Simulation summary

Q: What does PET-OMat-S (machine-learned potential) give for C-type lutetium disilicate?
A: The volume per atom is 12.7 Å3/atom.
Experiment gives Lu2Si2O7 (C2/m) a volume of 12.51 Å³/atom (293 K, diffraction).

Task: estimate the DFT-PBE result for Sr2TiMnSe6 (Fm-3m).
Answer: D(E) averaged from about 0.2 eV below to about 0.2 eV above EF 0.438 states/eV per atom, spin polarisation near the Fermi level 27.71 % and highest spin moment of any atom 3.289 Bohr magnetons

Task: estimate the DFT (r2SCAN) result for SiO2 (silicon(IV) oxide) (I4/mmm) (+1.5% (001) biaxial strain).
Answer: volume per atom 17.7 Å3/atom
Experiment gives unstrained SiO2 (P3121) a volume of 12.62 Å³/atom (diffraction).

Q: What does PET-OMat-S (machine-learned potential) give for InAlN2 (R3m) (remark: without LO-TO splitting)?
A: The maximum zone-center phonon frequency (no LO-TO splitting) is 703 cm^-1.

Task: estimate the PBE+D3(BJ) result for AlGa3P4 (P-43m) (-3% (001) biaxial strain).
Answer: E_strained − E_unstrained 16.61 meV atom⁻¹ and ⟨σ∥⟩ (tension positive) -4.411 GPa

Q: What does DFT-PBE give for TaV3C4 (Cmmm)?
A: The theoretical density is 8.238 g/cm^3, the mean nearest-neighbor separation is 2.104 Å, the a is 6.006 Å, the b-axis lattice constant is 8.498 Å, the unit-cell edge length c is 3.016 Å and the V-site bond length averaged over the 6 nearest neighbours is 2.113 Å.

Task: estimate the PET-OMAD-S+D3(BJ) (machine-learned potential) result for InP (indium monophosphide) (-0.5% (001) biaxial strain).
Answer: volume per atom 24.6 Å3/atom
In the lab, unstrained InP (F-43m) shows a volume of 25.41 Å³/atom (diffraction).

Task: estimate the DFT (r2SCAN) result for MgZnO2 (R-3m) (+2% strain applied along the [0001] axis).
Answer: static relative permittivity 16.8

Q: What does GFN1-xTB (tight binding) give for SiGe9 (Cm) (remark: doubtful: the gap is so narrow that the bands may be crossed or inverted)?
A: The computed band gap is 0.11 eV.

Task: estimate the HSE06@PBE result for InAl3O6 (R3) (+0.8% (0001) biaxial strain).
Answer: computed band gap 5.30 eV

Task: estimate the DFT-PBEsol result for Ga4AlAs5 (Imm2) (-2.25% strain applied along the [100] axis).
Answer: longest Ga–neighbour distance in the first coordination sphere 2.465 Å and average strain perpendicular to the loading direction 0.548 %

Q: What does SevenNet-0 (machine-learned potential) give for PdRu3Si2 (P-3m1) (under an applied pressure of 3 GPa)?
A: The volume per atom is 13.6 Å3/atom.

Task: estimate the PBE+D3(BJ) result for Hf5S6Se4 (P-3m1) (ordering with P-3m1 symmetry, 10% of pairs unlike).
Answer: configurational energy (P3m1 ordering taken as zero) 1.765 meV atom⁻¹

Task: estimate the DFT-PBEsol result for Sc3In2N5 (R-3m) (+2% uniaxial strain along [0001]).
Answer: directional harmonic mean hole mass ⟨1/mh*⟩⁻¹ 0.403 m_0, E_strained − E_unstrained 4.909 meV atom⁻¹ and longitudinal stress in uniaxial tension (+) or compression (−) 6.941 GPa

Task: estimate the DFT-PBE result for WSb2 (Fdd2).
Answer: volume per atom 23.6 Å3/atom

Q: What does AM05 give for GaAlSb2 (R3m)?
A: The G_VRH is 31.30 GPa, the VRH-averaged elastic modulus E is 78.18 GPa, the elastic modulus C11 is 98.82 GPa, the elastic modulus C12 is 31.42 GPa and the elastic modulus C13 is 25.62 GPa.

Q: What does DFT (LDA) give for antifluorite dimagnesium stannide (Fm-3m) (under an applied pressure of 1.5 GPa)?
A: The computed band gap is 0.00 eV.
In experiments on Mg2Sn (antifluorite, Fm-3m) at ambient pressure, the band gap is 0.35 eV (0 K).

Task: estimate the DFT-PBE result for Ni3Fe (C2/m) (+1% biaxial strain in (001), no Poisson relaxation).
Answer: ⟨σ∥⟩ (tension positive) 4.138 GPa

Task: estimate the PET-OMAD-S (machine-learned potential) result for ZnPb4Se4S4 (R3m).
Answer: volume per atom 26.5 Å3/atom

Task: estimate the DFT-PBE result for HgCdC2O6 (R-3).
Answer: volume per atom 12.5 Å3/atom

Q: What does DFT-PBEsol give for Sr2SnTiO6 (Fm-3m)?
A: The computed band gap is 3.16 eV.

Q: What does hybrid DFT (HSE06) give for InGaPAs (P3m1)?
A: The computed band gap is 0.89 eV.

Task: estimate the PBE+D3(BJ) result for B2NP (C2/m) (under an applied pressure of 0.5 GPa).
Answer: computed minimum direct band gap 0.972 eV

Q: What does MS2 give for sulfohalite (Na6S2O8FCl)?
A: The effective mass of electrons is 0.54 m_0.

Q: What does DFT (r2SCAN) give for Sn3SiO8 (C2/m) (+0.5% biaxial strain in the (001) plane)?
A: The a is 9.164 Å, the b-axis lattice constant is 6.196 Å, the unit-cell edge length c is 4.642 Å, the theoretical density is 6.454 g/cm^3, the mean nearest-neighbor separation is 1.902 Å and the shortest Sn–neighbor distance in the first coordination shell is 1.999 Å.

Q: What does PET-OMAD-S+D3(BJ) (machine-learned potential) give for SiS2 (P6222)?
A: The lowest zone-centre optic mode frequency (negative when imaginary) is -63.71 cm^-1.

Q: What does PBE+D3(BJ) give for Mo2SSe3 (P-6m2) (-1% biaxial strain in the (0001) plane)?
A: The strain perpendicular to the (0001) plane is 0.396 %.

Task: estimate the PBE+U result for Ba3Rh2MnO9 (P63/mmc).
Answer: a 5.819 Å and unit-cell edge length c 14.38 Å

Task: estimate the HSEsol result for KLaHf2O6 (Amm2).
Answer: computed minimum direct band gap 5.286 eV

Task: estimate the DFT-PBEsol result for AgIn (P3m1) (+0.8% (0001) biaxial strain).
Answer: volume per atom 20.4 Å3/atom

Task: estimate the DFT-PBEsol result for Al6P5As (Cm) (at the lattice parameters of Ga6P5As).
Answer: directional harmonic mean hole mass ⟨1/mh*⟩⁻¹ 0.357 m_0

Task: estimate the WC result for MgCu2O4 (I41/a) (at 3 GPa).
Answer: volume per atom 9.5 Å3/atom